First-principles data

We ran r²SCAN on GeO (R3) and found that its magnetization M is 0.00 Bohr magnetons per atom.
Experiment gives NaVO3 (C2/c) a band gap of 3.1 eV (powder, 295 K, diffuse reflectance). We ran DD-RSH-CAM on NaVO₃ (Cc) and found that its calculated band gap Eg is 4.16 eV.
When Cs₂In₂TeS₃ (Cm) is calculated with HSE06, the calculated band gap Eg is 3.04 eV.
We ran r2SCAN+rVV10 on In₈As₂Se₉ (P3) and found that its volume is 31.7 Å³/atom.
We ran r²SCAN on the (102) RuIr₂ZnGa₂Ge₂ surface (Pnn2) (remark: may be polar) and found that its surface energy σ is 1.75 J m⁻².
We ran r²SCAN on HfIr3H (Pm-3m) and found that its volume is 12.7 Å³/atom.
We ran r²SCAN on SiBAs (Imm2) and found that its ΔEf is 0.00 eV/atom.
When BaHgGeS₄ (Ama2) is calculated with r2SCAN+rVV10, the magnetization M is 0.00 Bohr magnetons per atom.
When Lu₂Ir₅InB₂ (Cmmm) is calculated with r²SCAN, the volume is 14.8 Å³/atom.
We ran r²SCAN on AgNiCoO4 (P-1) and found that its density is 6.21 g/cm^3 and its cohesive energy of the solid is 4.33 eV/atom.
When In₁₄O₁₅ (Cm) is calculated with r2SCANh, the magnetization M is 0.00 Bohr magnetons per atom.
We ran DD-RSH-CAM on B2O3 (Cc) and found that its calculated difference between the lowest direct and fundamental band gaps (E_dir − Eg) in DD-RSH-CAM is 0.07 eV.